[LDA] monoclinic Zn2CdMgTe4 in #8, +2.25% biaxial strain in the (001) plane: calculated minimum direct band gap = 0.749 eV
[HSE06@PBE] WSeS in P-6m2: calculated minimum direct band gap = 2.077 eV; vs observed: WSeS (alloy, P63/mmc): optical gap = 1.77 eV (1 layer, micro-photoluminescence peak)
[HSEsol] trigonal GeSc4Te7 in #164, +1.6% biaxial strain in the (0001) plane: calculated minimum direct band gap = 1.638 eV
[HSE06] orthorhombic Ti2SrBaO6 in #38: calculated minimum direct band gap = 3.740 eV; vs observed: Ti2SrBaO6 (alloy, Pm-3m): smallest direct gap = 3.96 eV (film, optical transmittance)
[HSE06] GaS, nanosheet: calculated minimum direct band gap = 3.444 eV
[PBEsol] orthorhombic SnInNaO4 in #26: calculated minimum direct band gap = 1.625 eV
[HSE06] ZnSiO3 in Ibam: calculated minimum direct band gap = 5.521 eV
[PBE] cubic In4ZnCdO8 in #216: calculated minimum direct band gap = 1.037 eV